C (R-3m), +1% axial strain in the [11-20] direction by rVV10 -> average volume per atom 9.2 Å^3/atom; vs measured: unstrained C (Fd-3m): volume = 5.67 Å³/atom (diffraction)